Calculated properties

At the PET-OMat-S (machine-learned potential) level, TiZrBa2O6 (space group Pmm2, no. 25) shows a volume per atom of 14.4 Å³ per atom. At the DFT (LDA) level, beta-silicon nitride (space group P6_3/m, no. 176) (+2.4% biaxial strain parallel to (0001)) shows a ΔE vs. the undeformed cell of 19.99 meV per atom and an avg. in-plane stress (+ = tension) of 12.98 GPa. At the AM05 level, CsW2N6 (space group Fd-3m) (on the lattice of CsW2O6) shows a density of states N(E) averaged over approximately E_F ± 0.4 eV of 0.933 states/eV per atom. At the DFT-PBEsol level, NiPtCo2Si4 (space group Pm, no. 6) (remark: without LO-TO splitting) shows an ω_max(Γ) of 459 cm⁻¹. According to HSE06@PBE, ordered Sn0.5Si0.5O2 (space group C2, no. 5) (+3% biaxial strain parallel to (010)) has a theoretical lowest direct band-gap energy E_dir of 4.966 eV. According to DFT-PBEsol, CuBiLaS4 (space group I4mm, no. 107) (external pressure of 15 GPa) has a volume per atom of 17.9 Å³ per atom. According to PET-OMAD-S (machine-learned potential), rock-salt TiN (space group Fm-3m) (-1.5% uniaxial strain along [001]) has a volume per atom of 9.2 Å³ per atom. In the lab, unstrained TiN (Fm-3m) shows a volume of 9.49 Å³/atom (diffraction). According to PET-MAD-S 1.6 (machine-learned potential), Sb4GaVSe10 (space group Cm, no. 8) has a volume per atom of 28.9 Å³ per atom. According to PET-MAD-S 1.6 (machine-learned potential), MoAs (molybdenum monoarsenide) (space group I4_1md, no. 109) has an E_f of -0.24 eV per atom. According to DFT-HSE06, Sn2PbSrO6 (space group Pmn2_1, no. 31) (same cell size and shape as SrPbRu2O6) has a theoretical band gap E_g of 3.05 eV. According to HSE06+D3(BJ)-ATM, ordered Sc0.6Ga0.4N (space group I4/mmm, no. 139) (same cell size and shape as Sc3In2N5) has a theoretical band gap E_g of 1.51 eV. According to DFT-PBEsol, GaB2Al3N6 (space group P31m) has a theoretical band gap E_g of 3.85 eV. At the WC level, Ca6AuAl (space group C2/m) shows a density of states N(E) averaged over approximately E_F ± 0.2 eV of 1.017 states/eV per atom. At the SevenNet-l3i5 (machine-learned potential) level, InAlO3 (space group Cm) shows a volume per atom of 11.6 Å³ per atom. At the DFT (LDA) level, SnSrBr4 (space group P4/nmm, no. 129) (remark: doubtful: it includes the strain energy of another functional's geometry) shows an E_f of -1.61 eV per atom. According to DFT-PBEsol, Pb3S2Se (space group P-3m1) (-3% biaxial strain in the (0001) plane) has a ΔE vs. the undeformed cell of 12.45 meV per atom and an avg. in-plane stress (+ = tension) of -2.498 GPa.